AgHgSbS3 (Cc) was studied in PET-OMAD-S (machine-learned potential), where its VRH shear modulus G equals 15.59 GPa, its Young's modulus (Voigt–Reuss–Hill average) equals 40.46 GPa, its VRH Poisson's ratio equals 0.298, its longitudinal wave velocity of the polycrystalline aggregate equals 2.887 km s⁻¹, its polycrystalline transverse sound velocity equals 1.550 km s⁻¹ and its Debye temperature derived from elastic moduli equals 182.7 K.
A two-dimensional structure of ZrBr2 (zirconium(II) bromide) was studied in HSE06@PBE, where its calculated min. direct gap equals 1.163 eV.
rutile (titanium(IV) oxide) (+1.5% [001] uniaxial strain, lateral dimensions fixed) was studied in revPBE (remark: doubtful: it includes the strain energy of another functional's geometry), where its energy relative to the unstrained structure equals -8.656 meV/atom.
In2GaAlO6 (R3) (at 6 GPa) was studied in RPBE, where its hole effective mass (harmonic mean over directions) equals 1.999 m₀.
Measurements on Au2Bi (Fd-3m) at ambient pressure find a volume of 20.87 Å³/atom (diffraction). Au2Bi (P63/mmc) (at 1 GPa) was studied in SevenNet-0 (machine-learned potential), where its V/N equals 22.3 Å³ per atom.
Within GGA-PBE, ordered Ga0.5Al0.5N (P3m1) (P3m1 atomic arrangement with 17% mixed pairs) (remark: doubtful: it includes the strain energy of another functional's geometry) is found to have a ΔEf of -0.84 eV/atom.
Na3Ca3NiAs4 (P63mc) was studied in GGA-PBE, where its ΔEf equals -0.73 eV/atom.
Within GW (G0W0@PBE), ScBN2 (R3m) (lattice fixed to that of AlBN2) is found to have a calculated min. direct gap of 3.863 eV.
IrNi2Cu2Al5 (Cm) (biaxially strained by +1% in the (001) plane) was studied in GGA-PBE, where its unit-cell parameter a equals 12.16 angstrom, its lattice parameter b equals 4.074 angstrom, its c equals 6.795 angstrom, its density equals 6.718 g/cm³, its average nearest-neighbour interatomic distance equals 2.462 angstrom and its minimum first-shell distance around Al equals 2.398 angstrom.
Within LDA, AgInSn2 (P-6m2) is found to have a V/N of 24.7 Å³ per atom.
Within rev-vdW-DF2, NbMoS4 (Cm) (remark: without LO-TO splitting) is found to have an ω_max(Γ) of 388 cm⁻¹.
Within LDA, Zr2W2C3 (R3m) (biaxially strained by +0.5% in the (0001) plane) is found to have a mean density of states in a window of roughly ±0.2 eV centred on EF of 0.458 states/eV per atom.
Experiment gives NiWO4 (P2/c) a volume of 10.65 Å³/atom (diffraction). Within r²SCAN, monoclinic nickel tungsten oxide is found to have a V/N of 10.6 Å³ per atom.
Within MACE-MPA-0 (machine-learned potential), ordered In0.5Ga1.5O3 (Cm) (at 1.5 GPa) is found to have a V/N of 12.0 Å³ per atom.
Cs2AgGaF6 (Fm-3m) was studied in GGA-PBE, where its wavenumber of the lowest-lying optical phonon at the Brillouin zone centre (negative if imaginary) equals 68.21 cm⁻¹.
ordered Mg0.75Zn0.25Te (P-43m) (+2% (111) biaxial strain, out-of-plane dimension fixed) was studied in GGA-PBE, where its average nearest-neighbour interatomic distance equals 2.774 angstrom, its minimum first-shell distance around Mg equals 2.836 angstrom and its distance from Mg to its farthest first-shell neighbor equals 2.854 angstrom.
Al3P2As (P3m1) was studied in GGA-PBEsol, where its electron effective mass equals 0.32 m₀.
CdHg2Zn2Te5 (Imm2) (+1.5% uniaxial strain along [100]) was studied in PET-OMAD-S+D3(BJ) (machine-learned potential) (remark: without LO-TO splitting), where its ω_max(Γ) equals 189 cm⁻¹.
Fe5Co4Pd (P4/m) was studied in EAM (force field) (remark: without LO-TO splitting), where its ω_max(Γ) equals 294 cm⁻¹.
Within GGA-PBE, Pb2TeS (R-3m) is found to have a ΔEf of -0.55 eV/atom.
Within TPSS, KTiPCl (R3m) (-4.5% uniaxial strain along [0001]) is found to have a mean density of states in a window of roughly ±0.2 eV centred on EF of 0.360 states/eV per atom, an average vF of 0.802 10⁵ m/s, a spin polarization near the Fermi level of 97.98 % and a maximum atom-resolved spin moment of 0.786 μB.
Within GGA-PBEsol, Pb2ZrTiO6 (lead zirconate titanate 50/50) (Pmm2) (biaxially strained by +1% in the (001) plane) is found to have an energy relative to the unstrained structure of 1.598 meV/atom and an average in-plane stress (tensile positive) of 1.906 GPa.
Within GGA-PBEsol, ordered Cd0.5Zn0.5Se (P3m1) (biaxially strained by +0.5% in the (0001) plane) is found to have a unit-cell parameter a of 4.149 angstrom, a c of 6.813 angstrom, a density of 5.488 g/cm³, an average nearest-neighbour interatomic distance of 2.497 angstrom, a minimum first-shell distance around Se of 2.441 angstrom and a distance from Se to its farthest first-shell neighbor of 2.630 angstrom.
ZrSiC2 (P3m1) was studied in MACE-MPA-0 (machine-learned potential), where its V/N equals 13.5 Å³ per atom.